Computed values

We ran G₀W₀@r2SCAN on B8 MgTe (start: r²SCAN) and found that its lowest direct r2SCAN+G0W0 bandgap is 3.38 eV and its ΔEg (direct minus fundamental, G0W0 from r²SCAN) is 1.30 eV. Experimentally, MgTe (F-43m) has a band gap of 3.5 eV (quoted in the Experimental column of Table 1). When LuNaO2 (R-3m) is calculated with G₀W₀@r2SCAN, the lowest direct r2SCAN+G0W0 bandgap is 6.45 eV and the ΔEg (direct minus fundamental, G0W0 from r²SCAN) is 0.00 eV. We ran G₀W₀@r2SCAN on BeAl2O4 (Pnma) (start: r²SCAN) and found that its lowest direct r2SCAN+G0W0 bandgap is 9.98 eV and its ΔEg (direct minus fundamental, G0W0 from r²SCAN) is 0.00 eV. In the lab, it shows a band gap of 9.0 eV (single crystal, 300 K, estimate from VUV reflection and luminescence excitation spectra). When F6NaTa (R-3) is calculated with G₀W₀@r2SCAN, the lowest direct r2SCAN+G0W0 bandgap is 11.79 eV and the ΔEg (direct minus fundamental, G0W0 from r²SCAN) is 0.00 eV. We ran G₀W₀@r2SCAN on Ge2N3Na (Cmc21) (start: r²SCAN) and found that its lowest direct r2SCAN+G0W0 bandgap is 4.57 eV and its ΔEg (direct minus fundamental, G0W0 from r²SCAN) is 0.16 eV. When Se2SmTl (R-3m) (start: r²SCAN) is calculated with G₀W₀@r2SCAN (remark: 4f levels left out), the lowest direct r2SCAN+G0W0 bandgap is 3.19 eV and the ΔEg (direct minus fundamental, G0W0 from r²SCAN) is 0.91 eV. When CaHgO2 (R-3m) (start: r²SCAN) is calculated with G₀W₀@r2SCAN, the lowest direct r2SCAN+G0W0 bandgap is 4.80 eV and the ΔEg (direct minus fundamental, G0W0 from r²SCAN) is 0.43 eV. We ran G₀W₀@r2SCAN on Be2O3Zn (Cc) and found that its lowest direct r2SCAN+G0W0 bandgap is 6.59 eV and its ΔEg (direct minus fundamental, G0W0 from r²SCAN) is 0.00 eV.